TbCo2Si2 (I4/mmm): calculated and measured properties

### Lattice constant c
| source | value | notes |
|---|---|---|
| expt. | 9.743 Å | polycrystal, neutron powder diffraction |
| PBEsol | 9.643 Å | calculated |

### Lattice constant a
| source | value | notes |
|---|---|---|
| expt. | 3.896 Å | diffraction |
| expt. | 3.901 Å | ThCr2Si2 type, powder, X-ray diffraction |
| expt. | 3.885 Å | polycrystal, neutron powder diffraction |
| PBEsol | 3.825 Å | calculated |

### Volume
| source | value | notes |
|---|---|---|
| expt. | 14.82 Å³/atom | diffraction |
| HSE06 | 14.37 Å³/atom | calculated |
| r2SCAN | 14.46 Å³/atom | calculated |
| PBE | 14.75 Å³/atom | calculated |
| PET-OMat-S (machine-learned potential) | 14.74 Å³/atom | calculated |
| PBEsol | 14.11 Å³/atom | calculated |